{"formula": "ZnBe3S2Te2", "sg": "R3m, #160", "case": "(11-20) slab, film thickness 3.8 Å", "xc": "HSE", "ionization energy [eV]": 6.6}
{"formula": "rutile germanium dioxide", "case": "(100) slab, film thickness 20.1 Å", "xc": "revPBE", "remark": "doubtful: it includes the strain energy of another functional's geometry", "surface energy [J/m²]": 0.6}
{"formula": "lithium orthosilicate", "sg": "P-1, #2", "case": "neutral Li vacancy (VLi) (site 1 of 4), 54-atom supercell", "xc": "GGA-PBEsol", "calculated widest gap near the Fermi level [eV]": 4.689, "calculated gap between filled and empty levels [eV]": 0.000}
{"formula": "3R-tungsten disulfide", "sg": "R3m, #160", "case": "two-dimensional (2D) nanosheet, layer number N = 1", "xc": "optB88-vdW", "electron effective mass [electron masses]": 0.34}
{"formula": "Ga2AlIn3P3As3", "sg": "P31m, #157", "xc": "GGA-PBE", "shear modulus (Hill average) [GPa]": 32.34, "Young's modulus (Hill average) [GPa]": 81.66, "highest zone-centre vibration of the computed cell [cm⁻¹]": 346.2, "energy of mixing from InGaPAs and InAlPAs in the P3m1 structure [meV/atom]": 1.344, "Poisson's ratio (Hill average)": 0.263, "Vickers hardness (empirical estimate) [GPa]": 4.883}
{"formula": "cuprite cuprous oxide", "xc": "PET-OMAD-S+D3(BJ) (machine-learned potential)", "volume [Å³ per atom]": 12, "observed": "volume 12.96 Å³/atom (diffraction)"}
{"formula": "iron monosilicide", "sg": "P6_3/mmc, #194", "xc": "GGA-PBEsol", "magnetic moment [μB per atom]": 0.4, "observed": "FeSi (phase not stated): saturation moment per atom 0.1 μB (5 K, disordered alloy, per Fe atom, magnetisation measurements)"}
{"formula": "LaSb2", "sg": "Cmce", "case": "(110) surface, 9.0 Å film", "xc": "PBE+D3(BJ)", "remark": "doubtful", "work function [eV]": 3.2}
{"formula": "In4Se3S", "sg": "P3m1", "case": "neutral In-on-S antisite, 32-atom cell, from the pure elements", "xc": "LDA", "remark": "doubtful: it includes the strain energy of another functional's geometry", "formation energy [eV]": 2.8}
{"formula": "TaNaCs2S4", "sg": "Fddd, #70", "xc": "GGA-PBE", "calculated band gap [eV]": 2.9}
{"formula": "TlBi", "sg": "F-43m", "case": "(110) surface, 4.8 Å film", "xc": "rVV10", "electron affinity [eV]": 4.1}
{"formula": "Pt2GeSi", "sg": "Pmn2_1, #31", "xc": "GGA-PBE", "formation energy [eV per atom]": -0.6}
{"formula": "GaBP2", "sg": "P-4m2, #115", "case": "(100) slab, film thickness 8.8 Å", "xc": "GGA-PBE", "surface energy [J/m²]": 0.9}
{"formula": "ZnMgO2", "sg": "R3m, #160", "case": "(11-20) slab, film thickness 4.9 Å", "xc": "GGA-PBEsol", "remark": "doubtful: it includes the strain energy of another functional's geometry", "surface energy [J/m²]": 1.4}
{"formula": "ZnHgF4", "case": "(100) slab, approximately 10 Å in thickness, {110}-oriented in the parent tetragonal frame, chlorine in place of the outermost fluorine", "xc": "HSE06@PBE", "ionization energy [eV]": 7.9}
{"formula": "Ni2Y2Ge", "sg": "Immm, #71", "case": "(100) slab, film thickness 4.1 Å", "xc": "GGA-PBEsol", "work function [eV]": 3.4}
{"formula": "GaInPAs", "sg": "Pmm2, #25", "case": "Sn atom occupying an In lattice site (SnIn), -1% biaxial strain in the (001) plane ({001} in the parent tetragonal cell), 1/8 doping", "xc": "GGA-PBEsol", "remark": "doubtful: it includes the strain energy of another functional's geometry", "substitution energy [eV]": 1.0}
{"formula": "fcc silver", "xc": "rSCAN", "remark": "doubtful", "density of states within about 0.2 eV of the Fermi level [states/eV per atom]": 0.245}
{"formula": "InAuO2", "sg": "R-3m, #166", "case": "neutral Au self-interstitial (Au(i)), 28-atom supercell", "xc": "r²SCAN", "largest shift of a host atom [Å]": 1.226}
{"formula": "boron subphosphide", "sg": "R-3m, #166", "xc": "r²SCAN", "lattice constant a [Å]": 5.978, "lattice constant c [Å]": 11.83, "density [g/cm³]": 2.608, "mean distance to the nearest neighbour [Å]": 1.765, "shortest distance between two atoms [Å]": 1.735, "observed": "a = 5.984, c = 11.85 Å (rhombohedral), density 2.6 g/cm³ (crystal or theoretical maximum density)"}
{"formula": "Ge3Si7", "sg": "Imm2, #44", "case": "neutral Ge-on-Si antisite (GeSi) (site 4 of 4), supercell size: 30 atoms, chemical potential limit: Si-rich", "xc": "GGA-PBEsol", "formation energy [eV]": -0.1}
{"formula": "B20 RuGe", "sg": "P213", "case": "(001) surface, 9.8 Å film", "xc": "SevenNet-0 (machine-learned potential)", "surface energy [J/m²]": 1.2}
{"formula": "NbTa", "sg": "Cmmm, #65", "case": "(010) slab, film thickness 13.9 Å", "xc": "GGA-PBE", "work function [eV]": 4.6}
{"formula": "alpha-tin monoxide", "case": "N atom occupying an O lattice site (NO), +1.2% equibiaxial strain parallel to (001), N doping level 6.25%", "xc": "PBE+D3(BJ)", "density of states within about 0.4 eV of the Fermi level [states/eV per atom]": 0.102}